PET-MAD-S 1.6 (machine-learned potential) predicts that the (100) surface plane of beta-AlGaO3 (11.7 Å thick film) has a surface energy of 0.8 J/m2.
DFT-PBEsol predicts that the (110) surface plane of Al2CoRu in P4/mmm (10.3 Å thick film) has a mean distance to the nearest neighbour of 2.469 Å, a distance between the film's outermost nuclei of 8.295 Å and a shortest distance between two atoms of 2.391 Å.
revTPSS gives a 2D sheet of GeSb2Se4 in R3m (1 ML) (remark: doubtful: it includes the strain energy of another functional's geometry) an energy of formation of -0.2 eV/atom.
DFT (LDA) gives InGaO3 in R3c (remark: doubtful: it includes the strain energy of another functional's geometry) an energy of formation of -2.0 eV/atom.
r2SCAN+D3(BJ) gives a 2D sheet of ordered In0.5Ga0.5S0.5Se0.5 in P63mc (1 ML) a mean distance to the nearest neighbour of 2.491 Å, a height between the outermost atoms of 4.969 Å and a lattice constant a of 3.803 Å.
DFT-PBEsol gives Al3In3P5As in P3m1 a lattice constant a of 4.021 Å and a lattice constant c of 19.91 Å.
DFT-PBEsol predicts that CuAu-ordered In0.5Ga0.5P in P-4m2 has a density of 4.522 g/cm³, a mean distance to the nearest neighbour of 2.417 Å, a mean distance from In to its 4 nearest neighbours of 2.521 Å and a mean distance from Ga to its 4 nearest neighbours of 2.381 Å.
Measurements on unstrained Mo0.5W0.5S2 (alloy, P63/mmc) find a band gap of 1.4 eV (photoluminescence at ambient conditions). TASK predicts that ordered Mo0.5W0.5S2 in P-6m2 (ε_biaxial = -1%, strain plane (0001)) has a computed widest gap near the Fermi level of 1.103 eV and a computed gap between filled and empty levels of 1.103 eV.
rev-vdW-DF2 predicts that nitrogen on the oxygen site (N_O) in H2NiO2 in P-3m1 (biaxial ε_∥ = +0.75% on (0001), 8.33% N) has a lattice constant a of 3.166 Å, a lattice constant c of 4.441 Å, a mean distance from the doped site to its nearest neighbour of 1.033 Å and a change in volume per atom of 0.547 %.
MACE-MPA-0 (machine-learned potential) predicts that a neutral vacant oxygen site (Va_O) (site 1 of 3) in lanthanum yttrium oxide (LaYO3) in Cm (biaxially strained by +4.5% in the (10-10) plane, supercell of 30 atoms, pure-element chemical potentials) has a defect formation energy of 5.8 eV.
As measured, InSb (F-43m) has a volume of 33.85 Å³/atom (diffraction). DFT-PBEsol gives B1 indium antimonide a volume of 27 Å³/atom.
DFT (LDA) predicts that a sheet of 1T-CrTe2 in P-3m1 (2 layers) has a work function of 5.2 eV.
HSE06@PBE gives the (11-20) surface plane of ordered Ge0.75Si0.25 in R3m (slab thickness 7.9 Å, H-passivated) an electron affinity of 3.0 eV.
PET-OMat-S (machine-learned potential) predicts that a neutral Sn-on-Si antisite (site 4 of 4) in SnSi4Ge5 in Cm (30-atom cell, from the pure elements) has a defect formation energy of 0.2 eV.
DFT-PBEsol gives the (11-20) surface plane of VSiC2 in R3m (9.2 Å thick film) a mean distance to the nearest neighbour of 1.861 Å, a distance between the film's outermost nuclei of 7.763 Å and a shortest distance between two atoms of 1.796 Å.
DFT-PBEsol predicts that the (11-20) surface plane of In3PAsSb in P3m1 (6.5 Å thick film) has a computed band gap of 0.4 eV.
PBE+D3 predicts that Rb2SnBr5Cl in I4mm has a mean electron mass of 0.44 m_e.
DFT (LDA) predicts that Pd5Co9 in P3m1 (remark: doubtful: it includes the strain energy of another functional's geometry) has an energy of formation of 0.1 eV/atom.
rSCAN predicts that Mo substituting for V in V2AlC MAX phase in P63/mmc (1 in 16) has a density of states within about 0.4 eV of the Fermi level of 0.532 states/eV per atom.
DFT-PBE predicts that WNbB4 in P-6m2 has a lattice constant a of 3.038 Å and a lattice constant c of 14.35 Å.
DFT-PBEsol predicts that cobalt aluminide (CoAl) in R-3m has a lattice constant a of 2.681 Å and a lattice constant c of 11.51 Å.
PET-MAD-S 1.6 (machine-learned potential) predicts that a 2D sheet of TaZrHf2Se8 in C2/m (1 ML) (remark: doubtful: it includes the strain energy of another functional's geometry) has an energy of formation of -1.4 eV/atom.
DFT-PBE predicts that silicon on the arsenic site (Si_As) (next to 3 Cr and 6 Ni) in NiCrAs in P-62m (1 in every 9 substituted) has a density of states within about 0.4 eV of the Fermi level of 0.613 states/eV per atom, a spin polarisation near the Fermi level of 23.21 %, a net spin moment of the cell of 26.27 μB and a largest spin moment on one atom of 2.724 μB.
DFT-PBE gives the (11-20) surface plane of TlScSe2 in R-3m (5.8 Å thick film) a computed smallest direct gap of 0.810 eV.